First-principles data

Within PBEsol, trigonal Mo1 N2 Ta1 (space group P-3m1, #164) is found to have an electronic DOS in a window of about ±0.2 eV centered on the Fermi energy of 0.386 states/eV per atom and an avg. Fermi velocity v_F of 6.290 10⁵ m/s.
Within AM05, orthorhombic Au2 O3 (space group Fdd2, #43) (uniaxial strain ∥ [001]: +0.8%) is found to have an atomic volume of 13.2 Å³ per atom. Measurements on unstrained Au2 O3 (Fdd2) find a volume of 12.95 Å³/atom (diffraction).
rhombohedral ordered Ge0.7Si0.3 (space group R3m, #160) ((10-10) biaxial strain, ε_∥ = +1.6%, ε_⊥ = 0) was studied in PBE, where its nearest-neighbor distance averaged over all atoms equals 2.454 Å, its shortest Si–X distance (X in the first shell) equals 2.392 Å and its first-shell Si bond distance (max.) equals 2.478 Å.
Within AM05, rocksalt CrN (space group Fm-3m, #225) (remark: not the ground state; doubtful) is found to have a bulk elastic modulus of 260 GPa. Measurements on CrN (Fm-3m) find a bulk modulus of 257 GPa (powder, 300 K, synchrotron X-ray diffraction in a large-volume press).
hexagonal ordered Hf0.5Ti0.5N (space group P-6m2, #187) (at the lattice parameters of HfZrN2) was studied in r²SCAN, where its computed bandgap equals 0.00 eV.
Within LDA, tetragonal BaTiO3 (space group P4mm) (+1.5% biaxial strain in the (100) plane) is found to have a CBM effective mass of 0.56 m_e. Experiment gives unstrained BaTiO3 (P4mm) an electron mass of 6.5 m_e.
Within mBJ, tetragonal ordered Hf0.5Zr0.5GeO4 (space group I-4, #82) is found to have a CBM effective mass of 1.86 m_e.
cubic Ba1 Eu2 Mo1 O6 (space group Fm-3m, #225) was studied in PBE+U, where its unit-cell parameter a equals 8.800 Å.
orthorhombic Cr1 Ni1 O4 (space group Cmcm, #63) (+1% [100] uniaxial strain, lateral dimensions fixed) was studied in PBE, where its largest local spin magnetic moment μ_spin equals 1.489 μB.
Within PBE, trigonal Co1 Rh7 Ru6 (space group P3m1, #156) ((0001) biaxial strain, ε_∥ = +2%, ε_⊥ = 0) is found to have a nearest-neighbor distance averaged over all atoms of 2.663 Å, a shortest Ru–X distance (X in the first shell) of 2.586 Å and a first-shell Ru bond distance (max.) of 2.769 Å.
Within PBE+D3(BJ), monoclinic Bi1 Ga2 Sb1 Te6 (space group Pm, #6) (uniaxial strain ∥ [010]: -2.25%) is found to have an electronic DOS in a window of about ±0.2 eV centered on the Fermi energy of 0.366 states/eV per atom, an energy difference ΔE with respect to the unstrained lattice of 2.648 meV/atom and a σ (uniaxial, tension positive) of -1.316 GPa.
Within PBE, tetragonal Al1 Ti1 (space group P4/nmm, #129) (uniaxial strain ∥ [110]: +1%) is found to have an electronic DOS in a window of about ±0.2 eV centered on the Fermi energy of 0.925 states/eV per atom.
Sr2CeWS6 (space group P4/mmm) was studied in LDA (VWN), where its computed bandgap equals 0.00 eV.
Within LDA, tetragonal ordered RbCaAs0.5Sb0.5 (space group P4mm, #99) ((001) biaxial strain, ε_∥ = +1.5%, ε_⊥ = 0) is found to have a computed bandgap of 1.41 eV.
Within PBE, orthorhombic Nb1 O4 V1 (space group Cmmm, #65) is found to have a density ρ of 5.158 g/cc, a nearest-neighbor distance averaged over all atoms of 2.000 Å, a unit-cell parameter a of 6.624 Å, a b-axis lattice constant of 6.730 Å, a c-axis length of 3.002 Å and an average V-site bond length (6 nearest neighbors) of 2.001 Å.
Zr2TiGeO8 (space group Cm) (at 10 GPa) was studied in PBEsol, where its CBM effective mass equals 2.64 m_e.
Within PBEsol, MgZnIn4O8 (space group F-43m) is found to have an atomic volume of 12.7 Å³ per atom.
Within PBE, orthorhombic Ge2 Ni4 Sc5 Si4 (space group Immm, #71) is found to have a unit-cell parameter a of 3.919 Å, a b-axis lattice constant of 9.151 Å and a c-axis length of 13.16 Å.
Ge2V2Te5 (space group P-3m1) was studied in PET-OMat-S (machine-learned potential), where its formation energy equals -0.12 eV/atom.
Ti7C3N4 (space group I4mm) (at 4.5 GPa) was studied in LAK, where its electronic DOS in a window of about ±0.4 eV centered on the Fermi energy equals 0.311 states/eV per atom.
Within PBE, trigonal Hg1 N1 P1 Si1 (space group P3m1, #156) (uniaxial strain ∥ [11-20]: -1.5%) is found to have an atomic volume of 17.6 Å³ per atom.
Within SevenNet-l3i5 (machine-learned potential), monoclinic ordered Sn0.5Si0.5O2 (space group C2/m, #12) is found to have an atomic volume of 10.2 Å³ per atom.
Within PBEsol, trigonal Mg1 Te3 Zn2 (space group P3m1, #156) is found to have a harmonic mean of the directional hole effective masses of 0.263 m_e.
Within HSE06+D3(BJ), orthorhombic Mg3 Se1 Te2 (space group Imm2, #44) is found to have a computed direct gap E_g,dir of 3.057 eV.
CsNaPdI2Br4 (space group I-4m2) was studied in r²SCAN, where its unit-cell parameter a equals 8.401 Å, its c-axis length equals 8.885 Å, its density ρ equals 4.427 g/cc, its nearest-neighbor distance averaged over all atoms equals 2.836 Å, its shortest Na–X distance (X in the first shell) equals 3.744 Å and its first-shell Na bond distance (max.) equals 3.744 Å.
PbSi5Ge5C (space group Cm) was studied in revPBE, where its formation energy equals 0.20 eV/atom.
rhombohedral ordered Cd0.2Zn0.8Se (space group R3m, #160) was studied in B3LYP, where its computed bandgap equals 2.21 eV. When Cd0.2Zn0.8Se (alloy, zincblende, F-43m) is measured, the band gap is 2.37 eV (film, 300 K, spectroscopic ellipsometry).
Within LDA, orthorhombic ordered Sn0.125Si0.375Ge0.5 (space group Amm2, #38) ((010) biaxial strain, ε_∥ = -3%, ε_⊥ = 0) is found to have an energy difference ΔE with respect to the unstrained lattice of 25.26 meV/atom and an average of the two in-plane principal stresses (tension taken as positive) of -6.254 GPa.
Within HSE06, hexagonal ordered Mg0.5Zn0.5O (space group P-6m2, #187) is found to have a computed bandgap of 2.89 eV. Measurements on Mg0.5Zn0.5O (alloy) find a band gap of 4.5 eV (film).
A two-dimensional structure of Hf2 S5 Se1 Ti1 was studied in PBEsol, where its harmonic mean of the directional hole effective masses equals 0.209 m_e.
hexagonal La1 Li2 (space group P6/mmm, #191) was studied in PBE, where its density ρ equals 3.162 g/cc, its nearest-neighbor distance averaged over all atoms equals 3.140 Å, its unit-cell parameter a equals 5.273 Å, its c-axis length equals 3.333 Å and its average Li-site bond length (3 nearest neighbors) equals 3.044 Å.
Within RPBE, Zr3Ta2Si3 (space group P63/mcm) is found to have an electronic DOS in a window of about ±0.4 eV centered on the Fermi energy of 0.555 states/eV per atom.